| Formula | Symmetry | Case | measured | Method | Remark | Result |
|---|---|---|---|---|---|---|
| santarosaite (B$_2$CuO$_4$) | - | at the r²SCAN equilibrium geometry | refractive index = 1.75 (at 589 nm), size of the birefringence = 0.0031 (at 800 nm, 293 K, static birefringence at the 1.55 eV probe energy) | r²SCAN with independent particles and HSE06's gap, at long wavelengths | - | RI 1.77; optical anisotropy Δn 0.0412 |
| I$_6$TeTl$_2$ | P2$_1$/c | - | a = 7.765, b = 8.174, c = 13.756 Å (X-ray powder diffraction, on the paper's own axes) | r²SCANh | - | lattice constant a 7.862 Å; lattice constant b 8.571 Å; cell length c 13.704 Å; ∠(a, c) 124.27 degrees |
| FeI2 | P-3m1 | - | - | r²SCAN0 | - | volume 34 Å³ per atom |
| Cl$_3$In | C2/m | - | - | r²SCAN+D3 | - | theoretical electronic band gap 4.1 eV |
| Cr$_2$MgO$_4$ | Fd$\bar{3}$m | - | volume = 10.33 Å³/atom (diffraction) | optB88-vdW | - | volume 10 Å³ per atom |
| CaO$_4$W | I4$_1$/a | - | volume = 13.03 Å³/atom (diffraction) | HSEsol | - | volume 13 Å³ per atom |
| RbSb | P2$_1$2$_1$2$_1$ | - | formation enthalpy = -100 kJ/mol, or -0.5182 eV/atom (298.15 K, National Bureau of Standards selected value) | revPBE | - | ΔE$_f$ -0.4 eV atom⁻¹ |
| Pb2VO2(SeO3)2Cl | P21 | - | a = 8.333, b = 5.317, c = 10.71 Å (single crystal, 293 K, single-crystal X-ray diffraction, on the paper's own axes) | revTPSS | - | lattice constant a 8.418 Å; lattice constant b 5.313 Å; cell length c 10.785 Å; ∠(a, c) 111.98 degrees |
| Sr(NO3)2 | Pa-3 | - | volume = 13.09 Å³/atom (diffraction) | optB88-vdW | - | volume 13 Å³ per atom |
| Heusler Cu$_2$NiSn | - | - | volume = 13.26 Å³/atom (diffraction) | revPBE+D3 | - | volume 13 Å³ per atom |
| NaB3O5 | P21/c | - | formation enthalpy = -2299.1 kJ/mol (monoclinic, 298 K) | BLYP | - | ΔE$_f$ -2.5 eV atom⁻¹ |
| columbite CoNb$_2$O$_6$ | - | - | a = 14.148, b = 5.712, c = 5.045 Å (diffraction, on the paper's own axes) | HSE06+D3 | D3 may have made this false | lattice constant a 14.051 Å; lattice constant b 5.689 Å; cell length c 5.002 Å |
| PbTe$_3$Tl$_4$ | I4/mcm | using the r2SCAN-rVV10 relaxed structure | band gap = 0.19 eV (tetragonal, single crystal, ellipsometry / UV-vis diffuse reflectance) | LAK | - | theoretical lowest direct bandgap 0.61 eV |
| cotunnite-type CaH$_2$ | Pnma | - | volume = 12.25 Å³/atom (150 K, diffraction) | DFT-PBEsol | - | volume 11 Å³ per atom |
| NaO$_4$V$_2$ | C2/c | - | - | DFT-PBE | - | theoretical electronic band gap 0.0 eV |
| Bi2ZnB2O7 | Pba2 | - | a = 10.823, b = 11.016, c = 4.884 Å (293 K, diffraction, on the paper's own axes) | revPBE | - | lattice constant a 11.056 Å; lattice constant b 11.264 Å; cell length c 4.989 Å |